compound; symmetry; system; functional; remark; result; measured
Sc3Tl; Pm-3m; -; optPBE-vdW; -; lowest zone-centre optic mode frequency (negative when imaginary) 115.4 cm⁻¹; -
chromium tantalum niobium boride (CrTa4NbB6); P2/m; -; r2SCAN meta-GGA; -; "density of states within about 0.4 eV of the Fermi energy 0.278 states/eV per atom; G_VRH 167.3 GPa; Young's modulus (Voigt–Reuss–Hill average) 412.1 GPa; Poisson's ratio from the Hill-averaged bulk and shear moduli 0.232; longitudinal sound velocity vl (polycrystalline) 6.548 km/s; vt (polycrystal) 3.871 km/s"; -
strontium zinc bismuth oxide (Sr3ZnBi2O9); P-3m1; -; r2SCAN meta-GGA; -; cell volume per atom 14 Å³ per atom; -
HfMo2CrN4; P3m1; -; GGA-PBEsol; -; magnetic moment per atom 0.2 Bohr magnetons per atom; -
ordered MgSe0.5Te0.5; Pmc21; Pm order with 67% unlike pairs; r2SCAN meta-GGA; -; cell volume per atom 30 Å³ per atom; -
Cu2Pt intermetallic; P-3m1; -; r2SCAN meta-GGA; -; cell volume per atom 13 Å³ per atom; -
palladium silicide (PdSi2); C2/m; -; r2SCAN meta-GGA; -; "lattice parameter a 8.059 Å; b-axis length 3.775 Å; unit-cell edge length c 7.246 Å; calculated density 5.768 g/cm3; average nearest-neighbour interatomic distance 2.431 Å; cell angle beta (conventional cell) 121.9 degrees"; -
GaAl4P4As; R3m; +3.6% shear strain between [0001] and [11-20]; DFT-LDA; -; computed band gap 1.1 eV; -
LaCoZn6 intermetallic; P4/mmm; -; vdW-DF-cx; not the ground state; cell volume per atom 17 Å³ per atom; -
Nb2V2CN3; Cmmm; -; RPA@r2SCAN; -; formation energy per atom -0.9 eV per atom; -
LaSO; Cmce; +2.4% shear strain between [100] and [001]; GGA-PBEsol; without LO-TO splitting; highest optical phonon frequency at Γ 502 cm⁻¹; unstrained LaSO (Cmce): highest zone-centre phonon = 498 cm⁻¹ (powder, Raman)
cobalt palladium silicide (Co2Pd2Si); Cmmm; -; PBEsol+SOC; -; magnetic moment per atom 0.6 Bohr magnetons per atom; -
lanthanum platinum germanide (LaPt3Ge); P4mm; -; r2SCAN meta-GGA; -; "elastic stiffness c33 216.7 GPa; elastic stiffness c44 57.37 GPa; Poisson's ratio from the Hill-averaged bulk and shear moduli 0.325; longitudinal sound velocity vl (polycrystalline) 3.944 km/s; vt (polycrystal) 2.009 km/s; ΘD (elastic) 249.6 K"; -
LaGdNi4Ga2 intermetallic; P-6m2; -; r2SCAN meta-GGA; -; magnetic moment per atom 0.9 Bohr magnetons per atom; -
F2PdSSe5; P1; -; rev-vdW-DF2; -; computed band gap 0.6 eV; -
Ti4GaC2O; P-6m2; -; GGA-PBEsol; -; "density of states within about 0.2 eV of the Fermi energy 0.368 states/eV per atom; G_VRH 136.2 GPa; Young's modulus (Voigt–Reuss–Hill average) 328.8 GPa; elastic stiffness c11 389.0 GPa; elastic stiffness c12 90.08 GPa; elastic stiffness c13 92.45 GPa"; -